Computed values

| Compound | Symmetry | Case | experiment | Theory | Remark | Result |
|---|---|---|---|---|---|---|
| MnPd2In | Fm-3m | at 5 GPa | - | DFT-LDA | - | lowest optical phonon at the zone centre (negative if imaginary) 135.6 cm⁻¹ |
| chromium cobalt germanide (CrCoGe) | P63/mmc | - | volume 12.43 Å³/atom (300 K, diffraction) | HISS | doubtful: it relaxed to a cell whose proportions differ from the given one's by over 8% | volume 13.9 Å³/atom |